Calculated properties

Crystal	Space group	Theory	Volume per atom [Å³/atom]	measured
ordered Cd0.75Zn0.25Te0.25S0.75	Pmm2	HSE	26.2	-
CuPdP2	P-3m1	r²SCAN	14.9	-
Mg2CaSb2	P-3m1	GGA-PBEsol	27.8	volume 28.51 Å³/atom (diffraction)
SnCu2BeSeS3	P1	SevenNet-0 (machine-learned potential)	19.5	-